Calculated properties

Q: What does MACE-MPA-0 (machine-learned potential) give for Zr₃O in R3̄c?
A: The average volume per atom is 18.5 Å^3/atom.
Experimentally, it has a volume of 17.83 Å³/atom (diffraction).

Q: What does DFT (r2SCAN) give for PdAu3In3Sn3 in P3m1?
A: The average volume per atom is 22.9 Å^3/atom.

Task: estimate the SevenNet-l3i5 (machine-learned potential) result for W2Co in I4/mcm.
Answer: average volume per atom 14.2 Å^3/atom

Q: What does DFT (PBEsol) give for Pd5CuBi in P4/mmm?
A: The average volume per atom is 16.5 Å^3/atom.

Q: What does DFT (PBEsol) give for Sr4MgZnSb2As2 in Cm?
A: The average volume per atom is 29.7 Å^3/atom.

Task: estimate the r2SCAN+D3(BJ) result for Sc2In4Te3S5 in Pm.
Answer: average volume per atom 27.7 Å^3/atom

Q: What does DFT (r2SCAN) give for B19 TiPd in Pmma?
A: The average volume per atom is 15.5 Å^3/atom.
When TiPd (Pm-3m) is measured, the volume is 16.08 Å³/atom (diffraction).

Q: What does DFT (PBEsol) give for ordered Sn₀.₇₅Si₀.₂₅O₂ in P3?
A: The average volume per atom is 21.4 Å^3/atom.

Q: What does r2SCAN+rVV10 give for SnPtS₄ in C2/m?
A: The average volume per atom is 20.9 Å^3/atom.

Q: What does DFT (PBEsol) give for Mg₂Cu₃Ga in P6₃/mmc?
A: The average volume per atom is 14.4 Å^3/atom.

Q: What does rVV10 give for ZrPtSSe3 in Pm?
A: The average volume per atom is 23.1 Å^3/atom.

Task: estimate the DFT (r2SCAN) result for MnCoGe in P6₃/mmc (remark: doubtful).
Answer: average volume per atom 12.7 Å^3/atom

Task: estimate the SevenNet-0 (machine-learned potential) result for CuBiSF₂ in Cmcm.
Answer: average volume per atom 19.0 Å^3/atom

Task: estimate the AM05 result for ordered PbSe₀.₂₅S₀.₇₅ in Cmmm.
Answer: average volume per atom 26.5 Å^3/atom

Q: What does MACE-MPA-0 (machine-learned potential) give for ordered Al₀.₅Ga₀.₅P₀.₂₅Sb₀.₇₅ in Amm2?
A: The average volume per atom is 27.3 Å^3/atom.

Task: estimate the r2SCAN+rVV10 result for Zr₂TiTe₆ in C2/m.
Answer: average volume per atom 29.8 Å^3/atom

Q: What does DFT (r2SCAN) give for CaMg5Al2 in C2/m?
A: The average volume per atom is 23.1 Å^3/atom.

Task: estimate the DFT (r2SCAN) result for K₄InCl₅ in I4/m.
Answer: average volume per atom 31.4 Å^3/atom

Task: estimate the DFT (r2SCAN) result for ordered AgGaS₀.₅Se₁.₅ in C2.
Answer: average volume per atom 23.9 Å^3/atom

Q: What does DFT (PBEsol) give for ordered Hf₀.₅Ti₁.₅Mn in P4/mmm?
A: The average volume per atom is 14.8 Å^3/atom.

Task: estimate the DFT (PBEsol) result for Pb2Sn2SeTe3 in Cm.
Answer: average volume per atom 31.0 Å^3/atom

Task: estimate the DFT (r2SCAN) result for Li₃TaO₄ in I4̄3m.
Answer: average volume per atom 9.3 Å^3/atom
Experimentally, Li3TaO4 (C2/c) has a volume of 9.39 Å³/atom (diffraction).

Q: What does DFT (PBEsol) give for Al4Sb3P in P-43m?
A: The average volume per atom is 26.8 Å^3/atom.

Task: estimate the PET-MAD-S 1.6+D3(BJ) (machine-learned potential) result for CaO₄Cl₂ in Ccce.
Answer: average volume per atom 14.2 Å^3/atom
Measurements on it find a volume of 14.84 Å³/atom (293 K, diffraction).

Q: What does PET-OMAD-S+D3(BJ) (machine-learned potential) give for WSTe in Imm2?
A: The average volume per atom is 19.7 Å^3/atom.

Q: What does DFT (r2SCAN) give for Sc₄TaS₂ in Cmcm?
A: The average volume per atom is 20.3 Å^3/atom.

Q: What does r2SCAN+D3(BJ) give for Sn2PtS6 in C2/m?
A: The average volume per atom is 21.6 Å^3/atom.

Q: What does DFT (r2SCAN) give for CaTi₂In₂Ga₂ in Imm2?
A: The average volume per atom is 20.0 Å^3/atom.

Q: What does LDA+U give for LaCuSO in R3m?
A: The average volume per atom is 21.5 Å^3/atom.
Measurements on LaCuSO (P4/nmm) find a volume of 17.00 Å³/atom (diffraction).

Task: estimate the DFT (r2SCAN) result for CuInSn₂ in P4/mmm.
Answer: average volume per atom 22.8 Å^3/atom

Task: estimate the PET-MAD-S 1.6 (machine-learned potential) result for KTlAu2I4 in I222.
Answer: average volume per atom 38.8 Å^3/atom

Task: estimate the DFT (r2SCAN) result for Y3SbO6 in R-3.
Answer: average volume per atom 15.2 Å^3/atom